formula & symmetry & system & theory & remark & result & experiment \\
\hline
Sr2HfTiO6 & Fm-3m & - & r²SCAN & - & density ρ 6.406 g/cm3; unit cell dimension a 8.020 Å; minimum nearest-neighbour distance for Ti 1.953 Å & - \\
alpha-Mg3Bi2 & P-3m1 & - & PET-OMAD-S (machine-learned potential) & - & cell volume per atom 27.6 Å^3/atom & - \\
wurtzite GaAs & P63mc & -1.2% biaxial strain in the (0001) plane & Tersoff (force field) & without LO-TO splitting & ω_max(Γ) 356 cm⁻¹ & GaAs (P63mc): highest zone-centre phonon = 267 cm⁻¹ (nanostructure, Raman scattering at room temperature) \\
Mo2SeTe3 & P3m1 & -1.6% uniaxial strain along [0001] & GLLB-SC & - & calculated band gap 0.82 eV & - \\
Sc4AlN5 & I4/mmm & at 5 GPa & CHGNet 0.3.0 (machine-learned potential) & without LO-TO splitting & ω_max(Γ) 675 cm⁻¹ & - \\
Ni4MgGa & P-6m2, No. 187 & external pressure of 10 GPa & GGA-PBEsol & - & DOS within ~0.2 eV of E_F 0.688 states/eV per atom & - \\
WSTe & R3m, No. 160 & biaxially strained by -0.5% in the (0001) plane & optB88-vdW & - & E(ε) − E(0) 0.730 meV per atom; mean in-plane stress σ_∥ (positive = tensile) -1.057 GPa & - \\
MgZnHgTe3 & Imm2, No. 44 & biaxially strained by +1% in the (001) plane & r²SCAN & - & reciprocal of the direction-averaged inverse hole effective mass 0.248 m0; E(ε) − E(0) 0.985 meV per atom; mean in-plane stress σ_∥ (positive = tensile) 0.463 GPa & - \\
B2 CuZr & - & (111) in-plane biaxial strain of +3%, no out-of-plane cell relaxation & GGA-PBE & doubtful & magnetic moment 0.24 μB per atom & - \\
Fe5Co2Pd3 & P4/mmm, No. 123 & - & EAM (force field) & - & cell volume per atom 12.6 Å^3/atom & - \\
WTaO4 & P-421m, No. 113 & - & GGA-PBEsol & - & DOS within ~0.4 eV of E_F 0.373 states/eV per atom & - \\
Ru2GeSi & Pmn21, No. 31 & (001) in-plane biaxial strain of +1%, no out-of-plane cell relaxation & LDA & - & DOS within ~0.2 eV of E_F 0.721 states/eV per atom & - \\
SnPtSe4 & - & two-dimensional crystal, under an in-plane biaxial strain of +1% & HSE06@PBE & - & electron affinity χ 4.46 eV & - \\
Ca2TiSnO6 & Amm2, No. 38 & - & GGA-PBE & - & calculated band gap 2.47 eV & - \\
Ga2S3 & R-3c, No. 167 & - & PET-OMat-S (machine-learned potential) & - & cell volume per atom 18.8 Å^3/atom & Ga2S3 (Cc): volume = 21.34 Å³/atom (294 K, diffraction) \\
Co3NiSi8 & Cmmm, No. 65 & external pressure of 15 GPa & revTPSS & - & DOS within ~0.4 eV of E_F 0.233 states/eV per atom & - \\
B2 CoAl & Pm-3m & - & GGA-PBEsol & - & cell volume per atom 11.2 Å^3/atom & - \\
Cr3B4 & Immm, No. 71 & biaxially strained by +2% in the (001) plane & GGA-PBE & - & maximum first-shell Cr–neighbour separation r_max 2.338 Å; strain along the (001) plane normal -1.050 % & - \\
HfTi3O8 & C2/m & - & GGA-PBEsol & doubtful & electron effective mass m* 0.91 m0 & - \\
CuCo2O4 & R3m, No. 160 & - & revPBE & - & DOS within ~0.4 eV of E_F 0.618 states/eV per atom; spin polarisation in the vicinity of the Fermi level -3.13 %; largest on-site spin moment 2.382 μB & - \\
cubic SrSnO3 & Pm-3m & - & MACE-MPA-0 (machine-learned potential) & - & total energy with respect to the I4/mcm structure 35.64 meV per atom & - \\
SnGeO3 & Amm2, No. 38 & - & B3LYP & - & calculated band gap 3.14 eV & - \\
SnSi3C4 & P-43m, No. 215 & [111] axis strained uniaxially by -2.4% & r²SCAN & - & lowest zone-centre optic mode frequency (negative when imaginary) 228.5 cm⁻¹; direction-averaged optical dielectric constant 7.310; isotropically averaged refractive index n(λ → ∞) 2.704 & - \\
In8GeSiO16 & P-1 & - & GGA-PBEsol & - & unit cell dimension a 6.425 Å; unit-cell parameter b 6.709 Å; c 8.317 Å; density ρ 6.212 g/cm3; ⟨d_NN⟩ 1.976 Å; shortest O–neighbor distance in the first coordination shell 1.739 Å & - \\